First-principles data

o-hafnium dioxide [Pca21], -2.4% uniaxial strain parallel to [010]
functional: PET-MAD-S 1.6 (machine-learned potential)
V/N: 11 Å^3/atom
experiment: unstrained HfO2 (P21/c): volume 11.53 Å³/atom (diffraction)

ordered Ga0.5Al0.5N [P3m1], under biaxial strain of -3% in the (0001) plane
functional: SevenNet-0 (machine-learned potential)
V/N: 11 Å^3/atom

A15 Mo3Ga, +0.75% uniaxial strain parallel to [001]
functional: r²SCAN
V/N: 15 Å^3/atom
experiment: unstrained Mo3Ga (Pm-3n): volume 15.05 Å³/atom (45 K, diffraction)

ZrMoTeO8 [P3m1]
functional: PBE+D3(BJ)
V/N: 17 Å^3/atom

tantalum dioxyfluoride [P4/mmm], +0.75% uniaxial strain parallel to [110]
functional: GGA-PBEsol
V/N: 15 Å^3/atom

Mg2Co3Ni3C2 [P-4m2]
functional: MACE-MPA-0 (machine-learned potential)
V/N: 11 Å^3/atom

HfSnSe4 [Cmmm]
functional: r²SCAN
V/N: 27 Å^3/atom

ordered Sn0.875Si0.125 [Cm], under biaxial strain of -1.5% in the (001) plane
functional: GGA-PBEsol
V/N: 32 Å^3/atom

rock salt SmO, external pressure of 6 GPa
functional: GGA-PBE
V/N: 15 Å^3/atom
experiment: SmO (Fm-3m) at ambient pressure: volume 15.52 Å³/atom (diffraction)

SrPbPBr [Pmm2]
functional: r²SCAN
V/N: 42 Å^3/atom

TiNiSi [F-43m]
functional: GGA-PBEsol
V/N: 14 Å^3/atom
experiment: TiNiSi (Pnma): volume 13.19 Å³/atom (diffraction)

LiPdGaCl6 [P-31c]
functional: r²SCAN
V/N: 20 Å^3/atom

TaWN2 [P3m1]
functional: GGA-PBEsol
V/N: 12 Å^3/atom

Ni3Cu3Sn2 [R-3m]
functional: MACE-MPA-0 (machine-learned potential)
V/N: 14 Å^3/atom

quartz (silicon dioxide) [P3221]
functional: DFT-LDA
V/N: 12 Å^3/atom
experiment: volume 12.55 Å³/atom (diffraction)

tantalum(V) oxide [Pmmn], under biaxial strain of -1.5% in the (100) plane
functional: CHGNet 0.3.0+D3(BJ) (machine-learned potential)
V/N: 14 Å^3/atom
experiment: unstrained Ta2O5 (Pmmm): volume 12.73 Å³/atom (diffraction)

ordered Ge0.5Si0.5O2 [Cmmm], +2.4% uniaxial strain parallel to [001]
functional: rigid-ion Morse (force field)
V/N: 9 Å^3/atom

CdSnO3 [R3c]
functional: GGA-PBEsol
V/N: 12 Å^3/atom

RuNi3CuAl5 [P4mm]
functional: SevenNet-0 (machine-learned potential)
V/N: 13 Å^3/atom

KMgSb [P4/nmm], under biaxial strain of -1.5% in the (001) plane
functional: DFT-LDA
V/N: 29 Å^3/atom
experiment: unstrained KMgSb (P4/nmm): volume 31.65 Å³/atom (diffraction)

rock-salt SnSe [Fm-3m]
functional: r²SCAN
V/N: 27 Å^3/atom
experiment: volume 27.27 Å³/atom (diffraction)

bismuth antimonate [Cmmm], under biaxial strain of -1.6% in the (001) plane
functional: GGA-PBEsol
V/N: 14 Å^3/atom
experiment: unstrained BiSbO4 (C2/c): volume 12.86 Å³/atom (293 K, diffraction)

BaFe2PSb [I4mm]
functional: MACE-MPA-0 (machine-learned potential)
V/N: 20 Å^3/atom

WSn3O8 [Pmmm], under biaxial strain of +1% in the (100) plane
functional: GGA-PBEsol
V/N: 12 Å^3/atom

hcp Ta [P63/mmc]
functional: PET-OMat-S (machine-learned potential)
V/N: 19 Å^3/atom
experiment: Ta (P-421m): volume 18.44 Å³/atom (295 K, diffraction)

ordered ZnS0.25Se0.25Te0.5 [Pm], external pressure of 1.5 GPa
functional: DFT-LDA
V/N: 23 Å^3/atom

α-MoB2 [P6/mmm]
functional: PET-OMat-S (machine-learned potential)
V/N: 9 Å^3/atom
experiment: volume 8.36 Å³/atom (diffraction)

cadmium germanium nitride [P3m1]
functional: GGA-PBE
V/N: 14 Å^3/atom

ordered Cd0.5Zn0.5SnO3 [R3], under biaxial strain of -2.25% in the (10-10) plane
functional: MACE-MPA-0+D3(BJ) (machine-learned potential)
V/N: 12 Å^3/atom

IrCo3 [Pm-3m]
functional: GGA-PBE
remark: doubtful
V/N: 12 Å^3/atom

Co3Ni2Cu3Al8 [Pmm2], external pressure of 20 GPa
functional: GGA-PBEsol
V/N: 11 Å^3/atom

ordered W0.5Mo0.5Ru3 [P-6m2]
functional: GGA-PBEsol
V/N: 14 Å^3/atom